{"formula": "LaAl", "sg": "Cmcm", "xc": "rev-vdW-DF2", "volume [Å³/atom]": 26.0}
{"formula": "CdI2-type FeI2", "xc": "vdW-DF-cx", "volume [Å³/atom]": 29.4}
{"formula": "Ni3TeO6", "sg": "R3", "xc": "r2SCAN+D3", "volume [Å³/atom]": 10.2, "measured": "volume 10.34 Å³/atom (diffraction)"}
{"formula": "bismite (Bi2O3)", "xc": "HSE06", "volume [Å³/atom]": 17.1, "measured": "volume 16.51 Å³/atom (diffraction)"}
{"formula": "PbB4O7", "sg": "Pmn21", "xc": "HSEsol", "volume [Å³/atom]": 8.4, "measured": "volume 8.58 Å³/atom (293 K, diffraction)"}
{"formula": "C14 YOs2", "xc": "RPBE", "volume [Å³/atom]": 18.4}
{"formula": "Eu2W3O12", "sg": "C2/c", "xc": "PBE+U", "volume [Å³/atom]": 14.7, "measured": "volume 13.89 Å³/atom (diffraction)"}
{"formula": "NiCO3", "sg": "R-3c", "xc": "B3LYP", "volume [Å³/atom]": 9.3, "measured": "volume 9.05 Å³/atom (diffraction)"}
{"formula": "D022 TaAl3", "sg": "I4/mmm", "xc": "B3LYP", "volume [Å³/atom]": 16.0, "measured": "volume 15.75 Å³/atom (293 K, diffraction)"}
{"formula": "Fe2P-type Pd2Si", "xc": "r2SCAN", "volume [Å³/atom]": 14.2, "measured": "volume 13.94 Å³/atom (diffraction)"}
{"formula": "TiBr2", "sg": "P-3m1", "xc": "revPBE", "volume [Å³/atom]": 36.1}
{"formula": "full-Heusler Ru2TiSi", "xc": "r2SCANh", "volume [Å³/atom]": 13.1}
{"formula": "MnIrSn", "sg": "F-43m", "xc": "BLYP", "volume [Å³/atom]": 20.3, "measured": "volume 19.69 Å³/atom (diffraction)"}
{"formula": "Na3Sn2ClF6", "sg": "R-3c", "xc": "vdW-DF2", "volume [Å³/atom]": 18.5}
{"formula": "sillenite Bi12SiO20", "xc": "RPBE", "volume [Å³/atom]": 17.3, "measured": "volume 15.63 Å³/atom (diffraction)"}
{"formula": "rhombohedral Cs4PbBr6", "xc": "HSEsol", "volume [Å³/atom]": 41.9, "measured": "volume 42.74 Å³/atom (293 K, diffraction)"}
{"formula": "LuCd4O(BO3)3", "sg": "Cm", "xc": "vdW-DF-cx", "volume [Å³/atom]": 11.7, "measured": "volume 11.77 Å³/atom (293 K, diffraction)"}
{"formula": "CeNiC2", "sg": "Amm2", "xc": "PBE0", "volume [Å³/atom]": 13.4}
{"formula": "K4Si23 clathrate", "xc": "B3LYP", "volume [Å³/atom]": 20.8, "measured": "volume 20.24 Å³/atom (diffraction)"}
{"formula": "α-LiFePO4", "xc": "rev-vdW-DF2", "volume [Å³/atom]": 10.3, "measured": "volume 10.41 Å³/atom (diffraction)"}
{"formula": "defect chalcopyrite ZnGa2S4", "sg": "I-4", "xc": "r2SCAN", "volume [Å³/atom]": 20.9}
{"formula": "fluorite TbO2", "case": "4f electrons in the valence", "xc": "LDA+U", "volume [Å³/atom]": 11.7, "measured": "volume 11.85 Å³/atom (diffraction)"}
{"formula": "β1-Ni3Si", "xc": "AM05", "volume [Å³/atom]": 10.3}
{"formula": "NbCo3", "sg": "P6_3mc", "xc": "LAK", "volume [Å³/atom]": 13.5}